{"formula": "HfZrO₄", "sg": "Cmmm", "case": "at 8 GPa", "xc": "DFT-PBEsol", "cell volume per atom [Å³/atom]": 12.1}
{"formula": "pyrochlore Y₂Mn₂O₇", "case": "+1.5% isotropic strain within the (001) plane", "xc": "SevenNet-l3i5 (machine-learned potential)", "cell volume per atom [Å³/atom]": 11.8, "observed": "unstrained Y2Mn2O7 (Fd-3m): volume 11.03 Å³/atom (diffraction)"}
{"formula": "β-Sn", "case": "-0.5% isotropic strain within the (110) plane", "xc": "DFT-PBEsol", "out-of-plane strain normal to (110) [%]": 0.385}
{"formula": "rutile HfO₂", "sg": "P4₂/mnm", "xc": "MACE-MPA-0+D3(BJ) (machine-learned potential)", "E_form [eV/atom]": -3.76, "observed": "HfO2 (phase not stated): formation enthalpy -1113 kJ/mol (298 K)"}
{"formula": "K2AgBi", "sg": "Cmcm", "case": "+1.5% uniaxial strain along [100]", "xc": "DFT-PBEsol", "harmonic average of the effective mass of holes over crystal directions [m0]": 1.289}
{"formula": "MgSnGe₂Sb₄", "sg": "Cm", "case": "+3% [010] uniaxial strain, lateral dimensions fixed", "xc": "DFT (LDA)", "DOS within ~0.2 eV of EF [states/eV per atom]": 0.409, "σ (uniaxial, tension positive) [GPa]": 2.750}
{"formula": "AlNbO4", "sg": "Imm2", "xc": "SevenNet-0 (machine-learned potential)", "bulk elastic modulus [GPa]": 120}
{"formula": "Ca₂CrNiO₅", "sg": "Ima2", "xc": "DFT-r2SCAN", "net spin moment [μB per atom]": 0.44}
{"formula": "K₂SbNbO₆", "sg": "Pmm2", "case": "-2% isotropic strain within the (100) plane", "xc": "PET-OMat-S (machine-learned potential)", "strain energy [meV/atom]": 11.58, "mean in-plane stress (negative in compression) [GPa]": -6.953}
{"formula": "BiIn₂SbTe₆", "case": "free-standing 2D crystal", "xc": "DFT-PBE", "remark": "doubtful", "E_vac − E_VBM [eV]": 5.20}
{"formula": "Zn₄S₃Se", "sg": "P3m1", "xc": "DFT-r2SCAN", "me* [m0]": 0.18}
{"formula": "MgZnO₂", "sg": "P3m1", "case": "+1% isotropic strain within the (112̄0) plane", "xc": "DFT-PBEsol", "cell parameter a [Å]": 3.283, "unit-cell edge length c [Å]": 5.182, "ρ [g/cm^3]": 4.220, "average nearest-neighbor distance ⟨dNN⟩ [Å]": 1.978, "minimum distance from O to its nearest neighbors [Å]": 1.969, "longest center-to-vertex distance in the O coordination polyhedron [Å]": 1.996}
{"formula": "Pb₂HfTiO₆", "sg": "P4/mmm", "xc": "MACE-MPA-0 (machine-learned potential)", "remark": "without LO-TO splitting", "highest phonon wavenumber at q = 0 (without LO–TO splitting) [cm-1]": 753}
{"formula": "Ti₂Sn", "sg": "P6₃/mmc", "xc": "RPBE", "calculated band gap Eg [eV]": 0.00}
{"formula": "MoO3-II", "sg": "P21/m", "xc": "rev-vdW-DF2", "cell parameter a [Å]": 3.902, "cell length b [Å]": 3.703, "unit-cell edge length c [Å]": 7.263, "ρ [g/cm^3]": 4.683, "average nearest-neighbor distance ⟨dNN⟩ [Å]": 1.770, "lattice parameter β (conventional cell) [deg]": 103.4, "observed": "a = 3.954, b = 3.687, c = 7.095 Å (on the paper's own axes); MoO3 (orthorhombic, Pnma): density 4.692 g/cm³"}
{"formula": "Mg₂PBr", "sg": "R3̄m", "xc": "DFT-PBE", "cell volume per atom [Å³/atom]": 21.9}
{"formula": "MgPbS₂", "sg": "Pmmn", "case": "under uniaxial strain of +2% in the [100] direction", "xc": "HSE06@PBE", "calculated band gap Eg [eV]": 1.77}
{"formula": "In₅PAs₂Sb₂", "sg": "Cm", "case": "-3.6% isotropic strain within the (010) plane", "xc": "DFT-PBEsol", "remark": "doubtful", "strain energy [meV/atom]": 24.06}
{"formula": "Sn₂SSe", "sg": "Pmn2₁", "xc": "r2SCAN+rVV10", "cell volume per atom [Å³/atom]": 25.9}
{"formula": "PtAu", "sg": "P6̄m2", "xc": "DFT-PBE", "bulk elastic modulus [GPa]": 187}
{"formula": "Na₂NiO₂", "sg": "Immm", "case": "under uniaxial strain of +2% in the [100] direction", "xc": "DFT-PBEsol", "lowest Γ-point phonon frequency excluding acoustic modes (imaginary reported as negative) [cm-1]": 141.2}
{"formula": "In₃GaP₂As₂", "sg": "Cm", "case": "under uniaxial strain of -1% in the [010] direction", "xc": "DFT (LDA)", "remark": "doubtful: the gap is so narrow that the bands may be crossed or inverted", "calculated direct gap Eg,dir [eV]": 0.073}
{"formula": "W₃Mo", "sg": "P2/m", "case": "under uniaxial strain of -1.5% in the [100] direction", "xc": "DFT-PBEsol", "cell parameter a [Å]": 2.696, "cell length b [Å]": 4.468, "unit-cell edge length c [Å]": 5.240, "ρ [g/cm^3]": 17.29, "average nearest-neighbor distance ⟨dNN⟩ [Å]": 2.696, "minimum distance from W to its nearest neighbors [Å]": 2.696}
{"formula": "SrMn₂As₂", "sg": "P3̄m1", "case": "AFM, alternating (112̄0) planes", "xc": "DFT-HSE06", "largest atomic spin magnetic moment [Bohr magnetons]": 4.216, "observed": "SrMn2As2 (trigonal CaAl2Si2-type, P-3m1): ordered moment 3.6 μB (for Mn, neutron diffraction)"}
{"formula": "CdZnSSe", "sg": "Pmm2", "case": "+2.4% uniaxial strain along [010]", "xc": "CHGNet 0.3.0 (machine-learned potential)", "strain energy [meV/atom]": 1.627, "σ (uniaxial, tension positive) [GPa]": 0.756}
{"formula": "CSi₇", "sg": "P3m1", "xc": "DFT-r2SCAN", "cell volume per atom [Å³/atom]": 17.6}
{"formula": "Si₃Ge₃N₈", "sg": "R3", "xc": "SevenNet-0 (machine-learned potential)", "bulk elastic modulus [GPa]": 220}
{"formula": "TiSe₂", "sg": "P4₂/nmc", "case": "at 8 GPa", "xc": "DFT (LDA)", "remark": "doubtful", "DOS within ~0.2 eV of EF [states/eV per atom]": 0.322}
{"formula": "Nb₂Zr₂CN", "sg": "P4mm", "xc": "DFT-PBEsol", "ρ [g/cm^3]": 7.396, "average nearest-neighbor distance ⟨dNN⟩ [Å]": 2.199, "cell parameter a [Å]": 3.121, "unit-cell edge length c [Å]": 9.090, "average distance from the Zr site to its first coordination shell [Å]": 2.265}
{"formula": "AlAg", "sg": "P4/nmm", "xc": "RPBE", "E_form [eV/atom]": -0.05}
{"formula": "RuIr", "sg": "P4/mmm", "xc": "revPBE", "lowest Γ-point phonon frequency excluding acoustic modes (imaginary reported as negative) [cm-1]": 137.4}
{"formula": "Li₂MnV₃O₈", "sg": "R3m", "case": "under uniaxial strain of -1.5% in the [0001] direction", "xc": "PBE+U", "calculated band gap Eg [eV]": 0.67}